DFT results

According to HSEsol, Ir2CoPdSi2 in P3m1 (-3% biaxial strain in the (0001) plane) has a theoretical bandgap energy of 0.0 eV.

According to MS0, orthorhombic chlorotrifluoromethane (CClF3) in Cmc2_1 (at 3 GPa) (remark: doubtful) has a hole effective mass mh* harmonically averaged over directions of 3.255 mₑ.

At the WC level, ScB3N4 in P-43m shows a theoretical lowest direct bandgap of 3.492 eV.

According to r²SCAN, tetragonal HfZr4Zn in P4/mmm has a volume per atom of 22 Å3/atom.

At the PET-OMat-S (machine-learned potential) level, rhombohedral Mn2Fe2Ni3 in R3m shows a Voigt–Reuss–Hill shear modulus of 93.96 GPa, an E_VRH of 227.6 GPa, a C11 of 285.6 GPa, a C12 of 77.64 GPa, a C13 of 29.88 GPa and a C33 of 336.9 GPa.

At the r2SCAN+D3(BJ) level, triclinic C6H12AgN2O8 in P-1 shows a volume per atom of 9 Å3/atom.

At the r²SCAN level, tetragonal RuCu3Ti5 in I-4m2 shows a volume per atom of 17 Å3/atom.

At the PBEsol+D3(BJ) level, monoclinic C6H6Se6 in P2_1/c shows a theoretical bandgap energy of 1.9 eV.

According to HSE06+D3(BJ), triclinic C18H14O2S2 in P-1 (at 1 GPa) has a volume per atom of 10 Å3/atom. Experiment gives C18H14O2S2 (P-1) at ambient pressure a volume of 10.94 Å³/atom (293 K, diffraction).

According to r2SCAN+rVV10, CoTi2Si2 in C2/m has a density of states N(E) averaged over approximately EF ± 0.2 eV of 0.722 states/eV per atom.

According to r²SCAN, hexagonal PbSiTeO6 in P-6c2 has a compression modulus of 127 GPa.

According to GGA-PBEsol, orthorhombic K2VCl3F in Immm (spins alternating (001) planes) has a magnetization M of 0.0 Bohr magnetons per atom.

According to HSE, tetragonal magnesium acetylide (MgC2) in P4_2/mnm (-1.5% biaxial strain in the (100) plane) has a me* of 0.42 mₑ.

At the r²SCAN level, rhombohedral Pb4SnS2Se3 in R-3m (+2% biaxial strain in the (0001) plane, other dimensions held) shows a total energy per atom referenced to zero strain of 7.872 meV per atom and an average in-plane stress (tensile positive) of 2.228 GPa.

According to PET-OMat-S (machine-learned potential), orthorhombic ZrNbTi2Si4 in Pmmm has a lowest optical-branch frequency at the BZ center (negative for an imaginary mode) of -86.67 cm⁻¹.

At the r²SCAN level, AuCu3-type lanthanum tristannide shows a volume per atom of 28 Å3/atom. As measured, it has a volume of 27.34 Å³/atom (diffraction).